## CdBi2Te4 (R-3m, No. 166)
r2SCAN+rVV10 results
formation energy per atom: -0.32 eV/atom

## orthorhombic zinc tin nitride (Pna21, No. 33)
DFT-r2SCAN results
formation energy per atom: -0.09 eV/atom

## barium cerate (Pnma, No. 62)
DFT-r2SCAN results
formation energy per atom: -3.43 eV/atom
expt.: formation enthalpy -1690 kJ/mol (298.15 K, solution calorimetry in HCl + KI)

## Sn3Ba5 (I4/mcm, No. 140)
DFT-r2SCAN results
formation energy per atom: -0.77 eV/atom

## AlLiRb2F6 (I4/mmm, No. 139)
DFT-r2SCAN results
formation energy per atom: -3.44 eV/atom

## TlRb2SbI6 (P-1, No. 2)
r2SCAN+rVV10 results
formation energy per atom: -0.96 eV/atom

## β-rhodium(III) oxide
DFT-r2SCAN results
formation energy per atom: -0.89 eV/atom
expt.: Rh2O3 (phase not stated): formation enthalpy -383 kJ/mol (298 K)

## TiP2Se2S4 (Fdd2, No. 43)
r2SCAN+rVV10 results
formation energy per atom: -0.62 eV/atom

## GaBF4 (Pbcn, No. 60)
r2SCAN+rVV10 results
formation energy per atom: -2.63 eV/atom

## lanthanum magnesium titanate (P21/m, No. 11)
DFT-PBEsol results
formation energy per atom: -3.33 eV/atom

## KRbS (Pnma, No. 62)
DFT-r2SCAN results
formation energy per atom: -1.25 eV/atom

## rocksalt praseodymium bismuthide
r2SCAN+rVV10 results
formation energy per atom: -1.22 eV/atom
expt.: formation enthalpy -47.8 kcal/mol (NaCl type)

## HgLiNaS2 (P3m1, No. 156)
DFT-r2SCAN results
formation energy per atom: -0.96 eV/atom

## RuIrP (F-43m)
DFT-PBEsol results
formation energy per atom: -0.40 eV/atom

## Ba2TlBr3F2 (I4/mmm, No. 139)
r2SCAN+rVV10 results
formation energy per atom: -2.78 eV/atom

## Al2Pt2Ca (P4/nmm, No. 129)
DFT-r2SCAN results
formation energy per atom: -1.10 eV/atom